Simulation summary

[GLLB-SC] Mo3WS6Se2 (space group Pm), +1% uniaxial strain along [010] (remark: doubtful): electron effective mass = 0.67 m₀
[GGA-PBE] TaPb2BiO6 (space group Pmm2): electron effective mass = 0.58 m₀
[mBJ] Sr2SnS4 (space group Ama2), +1.2% biaxial strain in the (010) plane: electron effective mass = 0.88 m₀
[GGA-PBE] SnZrSi2O8 (space group P3m1): electron effective mass = 1.20 m₀
[GLLB-SC] MgCdSSe (space group P3m1), +3.6% uniaxial strain along [11-20], other dimensions held: electron effective mass = 0.21 m₀
[GGA-PBE] AlNaRb2F6 (space group Fm-3m), on the lattice of K2NaAlF6: electron effective mass = 0.49 m₀
[rVV10] NbBiBa2O6 (space group Pmm2) (remark: doubtful): electron effective mass = 3.23 m₀
[r²SCAN] ZnSe (space group P3m1): electron effective mass = 0.13 m₀ [experiment: ZnSe (F-43m): electron mass = 0.16 m_e (zone-centre band edge, estimated for 0 K)]
[PBE+D3(BJ)] ZrHf3S6Se2 (space group Pm), +1.5% biaxial strain in the (001) plane: electron effective mass = 0.54 m₀
[LDA] GaInZn3O6 (space group R3m), +3% uniaxial strain along [0001]: electron effective mass = 0.15 m₀ [experiment: unstrained GaInZn3O6 (R-3m): electron mass = 0.2 m_e (Seebeck coefficient against carrier density)]
[RPBE] ZnBe3O4 (space group Amm2): electron effective mass = 0.46 m₀
[GGA-PBEsol] Ga3AlAs4 (space group Pmm2), on the lattice of Ga3AlP4 (remark: doubtful): electron effective mass = 0.34 m₀
[GGA-PBE] ramsdellite MnO2, +3% biaxial strain in the (001) plane, other dimensions held (remark: doubtful): electron effective mass = 2.22 m₀
[LDA] InBiSeTe2, atomically thin sheet: electron effective mass = 0.24 m₀
[PBE+D3(BJ)] GaInTe2 (space group P-6m2) (remark: doubtful: the gap is so narrow that the bands may be inverted): electron effective mass = 0.05 m₀
[r²SCAN] NaH2P3O9 (space group P-1): electron effective mass = 0.57 m₀
[GFN1-xTB (tight binding)] GeSi2 (space group I-4m2), -1% uniaxial strain along [001]: electron effective mass = 0.38 m₀
[PW91] CuKH2O2 (space group C2), at 2.5 GPa: electron effective mass = 0.79 m₀
[GGA-PBE] Pb2SnHf3O9 (space group P-3m1): electron effective mass = 0.28 m₀
[GGA-PBEsol] spinel Al2CdS4 (remark: doubtful: the result may have an error that comes from the set-up or the analysis): electron effective mass = 0.34 m₀
[GGA-PBEsol] As3N5 (space group Imm2), -2.4% biaxial strain in the (100) plane: electron effective mass = 0.22 m₀
[r2SCAN+D3(BJ)] Sn2TiS5Se (space group P3m1) (remark: doubtful): electron effective mass = 0.49 m₀
[vdW-DF] fergusonite NbYO4 (space group C2/c), +2.25% uniaxial strain along [001], other dimensions held (remark: doubtful): electron effective mass = 2.23 m₀
[GGA-PBE] SnWO5 (space group I4mm): electron effective mass = 1.01 m₀